First-principles data

MoZr$_{2}$N (Immm, No. 71) was studied in r2SCAN meta-GGA (remark: without LO-TO splitting), where its highest zone-center phonon equals 701 cm-1.

RbBrF6 (R-3m) (-1.5% biaxial strain in the (10-10) plane) was studied in DFT (PBEsol) (remark: without LO-TO splitting), where its highest zone-center phonon equals 557 cm-1. In the lab, unstrained RbBrF6 (R-3) shows a highest zone-centre phonon of 564 cm⁻¹ (powder, Raman spectroscopy at room temperature).

ScInAl$_{2}$O$_{6}$ (P-3m1, No. 164) (at 12 GPa) was studied in r2SCAN meta-GGA (remark: without LO-TO splitting), where its highest zone-center phonon equals 860 cm-1.

In6GaSb7 (R3m) was studied in DFT (PBEsol) (remark: without LO-TO splitting), where its highest zone-center phonon equals 203 cm-1.

Within r2SCAN meta-GGA, HfNi5 (Cmmm) (-1.5% biaxial strain in the (100) plane) (remark: without LO-TO splitting) is found to have a highest zone-center phonon of 274 cm-1.

Within rVV10, Bi2Te3-type indium sesquitelluride (R-3m, No. 166) (+2.4% [0001] uniaxial strain) (remark: without LO-TO splitting) is found to have a highest zone-center phonon of 135 cm-1.

Within PET-OMat-S (machine-learned potential), AgAl5 (P2/m) (remark: without LO-TO splitting) is found to have a highest zone-center phonon of 301 cm-1.

Li2InGaSe4 (I-4) (+3% uniaxial strain along [001], other dimensions held) was studied in r2SCAN meta-GGA (remark: without LO-TO splitting), where its highest zone-center phonon equals 334 cm-1.

Within r2SCAN meta-GGA, SrMgPdGe$_{2}$ (I-4m2, No. 119) (+1.5% shear deformation between [100] and [001]) (remark: without LO-TO splitting) is found to have a highest zone-center phonon of 282 cm-1.

Within PET-MAD-S 1.6 (machine-learned potential), AlTlBi$_{2}$ (I-42d, No. 122) (remark: without LO-TO splitting) is found to have a highest zone-center phonon of 282 cm-1.

Within MACE-MPA-0 (machine-learned potential), PdSi$_{2}$ (Pnnm, No. 58) (remark: without LO-TO splitting) is found to have a highest zone-center phonon of 389 cm-1.

CuLa$_{2}$N$_{2}$ (I4/mmm, No. 139) was studied in DFT (PBEsol) (remark: without LO-TO splitting), where its highest zone-center phonon equals 605 cm-1.

Within HSE06 hybrid DFT, NiGa (Cmcm) (remark: without LO-TO splitting) is found to have a highest zone-center phonon of 260 cm-1.

Within r²SCAN+D4, CsKRb$_{2}$Na$_{4}$Te$_{4}$ (I4mm, No. 107) (remark: without LO-TO splitting) is found to have a highest zone-center phonon of 192 cm-1.

Ba$_{2}$TaO$_{4}$ (I4/mmm, No. 139) was studied in r2SCAN meta-GGA (remark: without LO-TO splitting), where its highest zone-center phonon equals 543 cm-1.

Within DFT (PBEsol), W$_{3}$Ta (P4/mmm, No. 123) (remark: without LO-TO splitting) is found to have a highest zone-center phonon of 219 cm-1.

Within DFT (PBEsol), Y$_{2}$In$_{2}$S (R-3m, No. 166) (+2% isotropic strain within the (0001) plane) (remark: without LO-TO splitting) is found to have a highest zone-center phonon of 320 cm-1.

Au2In2Sb (P-3m1) was studied in HSE06 hybrid DFT (remark: without LO-TO splitting), where its highest zone-center phonon equals 133 cm-1.

YNiAuZn (R3m) was studied in SevenNet-l3i5 (machine-learned potential) (remark: without LO-TO splitting), where its highest zone-center phonon equals 198 cm-1.

Within r2SCAN meta-GGA, Cd$_{2}$Be$_{4}$SOTe$_{4}$ (C2, No. 5) (remark: without LO-TO splitting) is found to have a highest zone-center phonon of 776 cm-1.

Within DFT (PBEsol), MgZr3P (Pm-3m) (remark: without LO-TO splitting) is found to have a highest zone-center phonon of 510 cm-1.

Zr3P4 (I-43d) was studied in DFT (PBEsol) (remark: without LO-TO splitting), where its highest zone-center phonon equals 346 cm-1.

Within PET-OMat-S (machine-learned potential), CaLi$_{2}$SiSTe$_{3}$ (Cm, No. 8) (remark: without LO-TO splitting) is found to have a highest zone-center phonon of 479 cm-1.

Within r2SCAN meta-GGA, WC-type niobium(III) nitride (remark: without LO-TO splitting) is found to have a highest zone-center phonon of 535 cm-1.

InGa$_{5}$ScSb$_{7}$ (R3m, No. 160) (at the lattice parameters of InGa$_{5}$AlSb$_{7}$) was studied in DFT (PBEsol) (remark: without LO-TO splitting), where its highest zone-center phonon equals 258 cm-1.

InNbO4 (P21/c) was studied in r2SCAN meta-GGA (remark: without LO-TO splitting), where its highest zone-center phonon equals 829 cm-1. Measurements on InNbO4 (P2/c) find a highest zone-centre phonon of 817 cm⁻¹ (powder, Raman spectroscopy).

SrSc$_{2}$HfO$_{6}$ (P-3m1, No. 164) was studied in r2SCAN meta-GGA (remark: without LO-TO splitting), where its highest zone-center phonon equals 810 cm-1.

Within DFT (PBEsol), Ni$_{2}$CuAl$_{3}$ (Cmmm, No. 65) (remark: without LO-TO splitting) is found to have a highest zone-center phonon of 344 cm-1.

Within SevenNet-l3i5 (machine-learned potential), Pt$_{3}$Cu$_{2}$ (P-3m1, No. 164) (remark: without LO-TO splitting) is found to have a highest zone-center phonon of 220 cm-1.

Within r2SCAN meta-GGA, MnLi$_{5}$ (Cmmm, No. 65) (at the lattice parameters of MnPt$_{5}$) (remark: without LO-TO splitting) is found to have a highest zone-center phonon of 472 cm-1.

Within DFT-LDA, InAl$_{2}$P$_{2}$Bi (Cm, No. 8) (remark: without LO-TO splitting) is found to have a highest zone-center phonon of 438 cm-1.

Within DFT (PBEsol), Pt3Ni2Au (P4/mmm) (at 7.5 GPa) (remark: without LO-TO splitting) is found to have a highest zone-center phonon of 265 cm-1.